According to HSE06, AlGa3BN5 [No. 160] has a calculated lowest direct band-gap energy E_dir of 3.818 eV.

In experiments on unstrained KTaO3 (Pm-3m), the smallest direct gap is 4.35 eV (single crystal, spectroscopic ellipsometry). At the DD-r²SCANH level, cubic KTO (+0.75% biaxial strain in the (110) plane) shows a calculated lowest direct band-gap energy E_dir of 4.574 eV.

At the evGW@r²SCAN level, La2NbAsO8 [I-4m2] (+2% biaxial strain in the (100) plane, other dimensions held) shows a calculated lowest direct band-gap energy E_dir of 7.777 eV.

As measured, unstrained ZnSnO3 (R3c) has a band gap of 3.4 eV. At the PBEsol+D3(BJ) level, LiNbO3-type ZnSnO3 [R3c] (+2.25% uniaxial strain along [0001], other dimensions held) shows a calculated lowest direct band-gap energy E_dir of 1.129 eV.